DFT results

D024 ZrPd3 (No. 194) by HSE06 => volume per atom 16 Å^3/atom [lab value: volume 15.74 Å³/atom (diffraction)]
YBCO (Ba2YCu3O7) by MS2 (remark: in its own antiferromagnetic order) => magnetic moment per atom 0.0 μB/atom